First-principles data

crystal	symmetry	case	theory	remark	top optical phonon [cm-1]	measured
InNi6Sn	P-6m2, #187	-	DFT-PBEsol	without LO-TO splitting	274	-
CuFSrTe	P4/nmm, #129	-	DFT-PBEsol	without LO-TO splitting	268	-
marcasite FeS2	Pnnm	-	DFT-PBEsol	without LO-TO splitting	482	highest zone-centre phonon = 455 cm⁻¹ (Raman scattering)
INTh	P4/nmm, #129	-	HSE06+D3(BJ)	without LO-TO splitting	584	-
AlCaGaIr	R3m, #160	-	PET-OMAD-S (machine-learned potential)	without LO-TO splitting	353	-
Ag2CdSe4	I41/a	at 2 GPa	DFT-r2SCAN	doubtful: the cell's symmetry or starting geometry may have kept it from a lower structure; without LO-TO splitting	249	-
AuNbTaTi	P4mm, #99	on the lattice of HfTiNbAu	DFT-PBEsol	without LO-TO splitting	239	-
TiTaCu	P4/nmm	at 3 GPa	EAM (force field)	without LO-TO splitting	258	-
Al3Ni5	Cmmm, #65	+2% biaxial strain in the (100) plane, other dimensions held	DFT-PBEsol	without LO-TO splitting	381	-
As4BeMgSi2	I-4, #82	-	DFT-PBEsol	without LO-TO splitting	478	-
Ir3Te8	R-3, #148	-	DFT-PBEsol	without LO-TO splitting	190	-
In3AlP2As2	P3m1	-3% uniaxial strain along [1-100]	CHGNet 0.3.0 (machine-learned potential)	without LO-TO splitting	250	-